Calculated properties

Lu2RhCuGe4 [Amm2], -3% uniaxial strain along [010], other dimensions held
functional: MACE-MPA-0 (machine-learned potential)
energy relative to the unstrained cell: 4.553 meV/atom
uniaxial stress, positive in tension: -2.889 GPa

V2GaC [P63/mmc], +2.4% biaxial strain in the (10-10) plane
functional: AM05
calculated band gap: 0.0 eV

In2Na2S3Te [C2]
functional: r2SCAN
calculated smallest direct gap: 2.283 eV

AlCo2PTa2 [I-42d]
functional: HSE06
volume: 15 Å³ per atom

As8InPbSi2Zn4 [Amm2]
functional: LDA
density of states within about 0.4 eV of the Fermi level: 0.311 states/eV per atom

V4MnMo3 [P4/mmm], P4/mmm order with 33% unlike pairs
functional: r2SCAN
volume: 14 Å³ per atom

Al5CoPtTa [Pmm2]
functional: PBEsol
bulk modulus: 155 GPa

AgAs2CuGa4Te4 [C222], external pressure of 2 GPa
functional: HSE06
lattice constant a: 5.859 Å
lattice constant b: 18.23 Å
lattice constant c: 5.859 Å
density: 5.895 g/cm³
mean distance to the nearest neighbour: 2.527 Å
shortest distance from Ga to its first shell of neighbours: 2.467 Å

CrFe2Ni5 [I4/mmm]
functional: optB86b-vdW
remark: doubtful
density of states within about 0.2 eV of the Fermi level: 0.943 states/eV per atom
spin polarisation near the Fermi level: -58.93 %
largest spin moment on one atom: 2.511 μB

B1 CdTe, +0.75% biaxial strain parallel to (110)
functional: r2SCAN
volume: 28 Å³ per atom
lab value: unstrained CdTe (F-43m): volume 34.01 Å³/atom (diffraction)

BaSrNH [P63mc]
functional: HSE06
calculated smallest direct gap: 2.577 eV
median energy of the optical transitions: 5.230 eV

C20H17ClN2O4 [P1]
functional: HSE06+D3(BJ)
remark: doubtful
hole mass (harmonic mean over directions): 6.431 m_e

CuSnBi [P-43m]
functional: PBEsol
lowest optical phonon at the zone centre (negative if imaginary): 29.50 cm⁻¹

AlAsPTl [I41md], in the InAlPAs lattice
functional: LDA (VWN)
density of states within about 0.2 eV of the Fermi level: 0.367 states/eV per atom

Ba2Fe3O9Sr [P-3m1], +0.75% [11-20]/[1-100] shear strain
functional: PBEsol
density of states within about 0.4 eV of the Fermi level: 0.245 states/eV per atom
spin polarisation near the Fermi level: -28.09 %
largest spin moment on one atom: 2.761 μB
energy relative to the unstrained cell: 0.213 meV/atom
shear stress: 0.796 GPa

Eu4MgIn3 [R-3m]
functional: r2SCAN
transverse speed of sound in a polycrystal: 1.696 km/s
elastic Debye temperature: 178.8 K

Co3FeNi3 [P63/m], (0001)-plane biaxial strain: -3.6%, cell clamped out of plane
functional: HSE06
calculated band gap: 0.0 eV

Cd4CuO5 [R3m], external pressure of 8 GPa
functional: r2SCAN
lattice constant a: 3.428 Å
lattice constant c: 42.56 Å
density: 6.822 g/cm³
mean distance to the nearest neighbour: 2.073 Å
mean distance from the Cu site to its 4 nearest neighbours: 1.975 Å

C10H20N6NiO8S2 [P-1], external pressure of 2 GPa
functional: MACE-MPA-0+D3(BJ) (machine-learned potential)
volume: 9 Å³ per atom
lab value: C10H20N6NiO8S2 (P-1) at ambient pressure: volume 9.36 Å³/atom (293 K, diffraction)

AsHSr [R3m], -1.5% biaxial strain parallel to (0001)
functional: r2SCAN-L
calculated band gap: 0.8 eV

hematite (Fe2O3)
functional: r2SCAN
volume: 10 Å³ per atom
lab value: volume 10.06 Å³/atom (diffraction)

CCl2Er2 [P-3m1]
functional: rVV10
net magnetic moment: 1.2 μB per atom

CuPt4RhTi6 [Fmmm]
functional: r2SCAN
density of states within about 0.4 eV of the Fermi level: 1.002 states/eV per atom

GeNiTa [Imm2]
functional: r2SCAN
density of states within about 0.2 eV of the Fermi level: 0.444 states/eV per atom
energy relative to the Pnma structure: 73.20 meV/atom

AlMgNi2 [P4/mmm]
functional: r2SCAN
density of states within about 0.2 eV of the Fermi level: 0.504 states/eV per atom
mean Fermi velocity: 4.835 10⁵ m/s

Ag3SnSr4 [Pmm2], +3% biaxial strain parallel to (001)
functional: PBEsol
remark: doubtful
energy relative to the unstrained cell: 8.615 meV/atom

Pt2S6V [R-3], AFM stacking of FM (10-10) layers
functional: HSE06
remark: doubtful: it includes the strain energy of another functional's geometry
energy relative to the ferromagnetic start: -237.5 meV per V atom

Cu3TaZr2 [P4/mmm]
functional: r2SCAN
remark: doubtful: the cells may be in different spin or electronic states, so their differences needn't come from the stated change
lattice constant a: 3.183 Å
lattice constant c: 9.707 Å
mean distance from the Ta site to its 8 nearest neighbours: 2.660 Å

FeLa2Rh4Sb3 [P-4m2]
functional: HSE06
density of states within about 0.2 eV of the Fermi level: 0.348 states/eV per atom
spin polarisation near the Fermi level: -29.43 %
largest spin moment on one atom: 3.476 μB

Hf3S5Te [P3m1], +2.4% biaxial strain in the (0001) plane
functional: rev-vdW-DF2
density of states within about 0.2 eV of the Fermi level: 0.229 states/eV per atom
energy relative to the unstrained cell: 10.61 meV/atom
mean in-plane stress, positive in tension: 3.018 GPa

C4Ta7Zr [Pm]
functional: HSEsol
calculated band gap: 0.0 eV

Pt7Ta [Fm-3m]
functional: GFN1-xTB (tight binding)
longitudinal speed of sound in a polycrystal: 3.562 km/s
transverse speed of sound in a polycrystal: 1.258 km/s
elastic Debye temperature: 166.6 K